Volume: theory against experiment

UMn2Ge2 (I4/mmm): calculated: DFT-LDA 15.27 Å³/atom; MACE-MPA-0 (machine-learned potential) 16.56 Å³/atom; r2SCAN meta-GGA 18.25 Å³/atom; DFT (PBEsol) 15.82 Å³/atom; PET-OMat-S (machine-learned potential) 16.54 Å³/atom; DFT (PBE) 16.61 Å³/atom | measured: 17.12 Å³/atom (diffraction)
AlF3 (P4/nmm): calculated: r2SCAN meta-GGA 11.68 Å³/atom | measured: 11.63 Å³/atom (diffraction)
CrVO4-type TiPO4 (Cmcm): calculated: r2SCAN+rVV10 10.97 Å³/atom; r2SCAN meta-GGA 11.14 Å³/atom; HSE06 hybrid DFT 11.28 Å³/atom; r2SCAN+U 11.28 Å³/atom | measured: 11.09 Å³/atom (diffraction)
AgCuS (Cmcm): calculated: a learned potential, on a structure that the potential relaxed and DFT didn't, by a learned potential, on a structure that it relaxed and DFT didn't 18.48 Å³/atom | measured: 18.00 Å³/atom (diffraction)
Dy3(SeO3)4F (P63mc): calculated: r2SCAN meta-GGA 15.71 Å³/atom | measured: 15.95 Å³/atom (diffraction)
(NH4)2C2O4·H2O (P21212): calculated: PET-MAD-S 1.6+D3(BJ) (machine-learned potential) 7.837 Å³/atom; r2SCAN meta-GGA 8.05 Å³/atom; HSE06+D3(BJ) 8.011 Å³/atom; r2SCAN+D3(BJ) 7.861 Å³/atom; HSE06+D3 7.889 Å³/atom; rVV10 8.087 Å³/atom; SevenNet-0+D3(BJ) (machine-learned potential) 8.07 Å³/atom; r2SCAN+rVV10 7.81 Å³/atom | measured: 8.30 Å³/atom (diffraction); 8.27 Å³/atom (diffraction); 8.26 Å³/atom (diffraction); 8.12 Å³/atom (diffraction)
PtGe2 (Pnnm): calculated: CHGNet 0.3.0 (machine-learned potential) 18.37 Å³/atom; HSE06 hybrid DFT 17.52 Å³/atom; PET-OMAD-S (machine-learned potential) 17.42 Å³/atom; DFT (PBE) 18.21 Å³/atom; optB88-vdW 19 Å³/atom; DFT-LDA 17.07 Å³/atom; DFT (PBEsol) 17.45 Å³/atom; PET-OMat-S (machine-learned potential) 18.2 Å³/atom | measured: 17.39 Å³/atom (diffraction)
Cs3GeSe3 (C2/c): calculated: r2SCAN+rVV10 36.82 Å³/atom | measured: 37.58 Å³/atom (293 K, diffraction)
NiAu2(NH3)2(CN)4 (C2/c): calculated: r2SCAN+rVV10 13.29 Å³/atom | measured: 14.01 Å³/atom (90 K, diffraction)
BaMn3(P2O7)2 (P21/c): calculated: r2SCAN+U 12.74 Å³/atom | measured: 12.66 Å³/atom (293 K, diffraction)
orthorhombic BaCl2: calculated: PET-OMAD-S (machine-learned potential) 28.4 Å³/atom; DFT (PBE) 30.44 Å³/atom; AM05 29.33 Å³/atom; r2SCAN meta-GGA 29.64 Å³/atom; r2SCAN+rVV10 28.9 Å³/atom; PET-MAD-S 1.6 (machine-learned potential) 29.65 Å³/atom; DFT (PBEsol) 28.38 Å³/atom; r2SCAN+D3(BJ) 29.13 Å³/atom | measured: 29.24 Å³/atom (diffraction)
Al4C3 (R-3m): calculated: PBE+D3(BJ) 10.32 Å³/atom | measured: 11.42 Å³/atom (diffraction)